Simulation summary

When B3 Be1 Ir4 in I4/mcm is calculated with PBEsol, the V/N is 10.5 Å^3/atom. When As1 Cd1 Ga1 S2 Zn1 in P3m1 is calculated with r²SCAN, the V/N is 22.6 Å^3/atom. We ran r²SCAN on Hf1 O4 Ti1 in C2/c and found that its V/N is 10.5 Å^3/atom. We ran r2SCAN+U on 6H-BaFeO3 and found that its V/N is 12.8 Å^3/atom. When BaFeO3 (R3m) is measured, the volume is 13.08 Å³/atom (293 K, diffraction).